First-principles data

With r2SCAN+rVV10, we obtain for lithiotantite (LiTa3O8) a V/N of 11 Å3/atom. In experiments on LiTa3O8 (C2/c), the volume is 11.41 Å³/atom (diffraction).
With r2SCAN+rVV10, we obtain for Rb3Br2Cl in No. 123 a V/N of 32 Å3/atom.
Calculations on NdIn3Al8Sb12 in No. 1 (without spin polarization) with HSEsol yield a V/N of 30 Å3/atom.
With r2SCAN, we obtain for Hf2GeP in No. 194 a V/N of 19 Å3/atom.
With r2SCAN, we obtain for V7Si in No. 139 a V/N of 13 Å3/atom.
With r2SCAN+rVV10, we obtain for ScVSi in No. 59 a V/N of 16 Å3/atom.
With r2SCAN, we obtain for Nb2Pt in No. 136 a V/N of 17 Å3/atom.
With r2SCAN, we obtain for NaPO3NH3 in P63 a V/N of 10 Å3/atom.
Calculations on Sr4GaSb in No. 62 with r2SCAN+rVV10 yield a V/N of 36 Å3/atom.
Calculations on Ti8NbV15O56 in R3 with r2SCAN yield a V/N of 16 Å3/atom.
With r2SCAN, we obtain for Nb2W3Mo2 in No. 139 a V/N of 16 Å3/atom.
Calculations on Nd3Si6N11 in No. 100 with r2SCAN yield a V/N of 12 Å3/atom.
With r2SCAN+U, we obtain for HfTi2O6 in C2/m a V/N of 12 Å3/atom.
With PBEsol, we obtain for Sr8Bi5As in No. 82 a V/N of 35 Å3/atom.
Calculations on MgNb2O6 in P42/mnm with HSE06 yield a V/N of 11 Å3/atom. In experiments on MgNb2O6 (Pbcn), the volume is 11.31 Å³/atom (diffraction).
With HSE06, we obtain for Lu3SbO7 in No. 63 a V/N of 13 Å3/atom.
Calculations on Zr8NbV15O56 in No. 146 with r2SCAN yield a V/N of 18 Å3/atom.
Calculations on HfZrNiP in No. 11 with r2SCAN yield a V/N of 16 Å3/atom.
With r2SCAN+rVV10, we obtain for GeSi2Se6 in No. 43 a V/N of 28 Å3/atom.
Calculations on Cs2SnTe5 in No. 140 with r2SCAN yield a V/N of 41 Å3/atom.
Calculations on PaP in Fm-3m with r2SCAN yield a V/N of 22 Å3/atom.
Calculations on Zr6Ni16Ge7 in Fm-3m with r2SCAN yield a V/N of 13 Å3/atom.
With r2SCAN+rVV10, we obtain for BaCu2SnSe4 in No. 40 a V/N of 26 Å3/atom. As measured, it has a volume of 26.37 Å³/atom (298 K, diffraction).
Calculations on Ra3LaO4 in No. 12 with PBEsol yield a V/N of 21 Å3/atom.
With r2SCAN, we obtain for DyCd in No. 221 a V/N of 26 Å3/atom.
Calculations on BaTaO3 in No. 221 with r2SCAN yield a V/N of 14 Å3/atom.
Calculations on Sn3S4 in No. 14 with r2SCAN+rVV10 yield a V/N of 24 Å3/atom.
With r2SCAN+rVV10, we obtain for TiTaMo in No. 12 a V/N of 17 Å3/atom.
With r2SCAN+rVV10, we obtain for BaCu2ZnSe3 in No. 131 a V/N of 23 Å3/atom.
With r2SCAN, we obtain for Nd2Ti2O7 pyrochlore a V/N of 12 Å3/atom. Measurements on Nd2Ti2O7 (P21) find a volume of 12.26 Å³/atom (293 K, diffraction).
Calculations on RbAs3O8 in No. 15 with HSE06 yield a V/N of 15 Å3/atom.
With r2SCAN, we obtain for Lu2Ir3Al in No. 194 a V/N of 17 Å3/atom.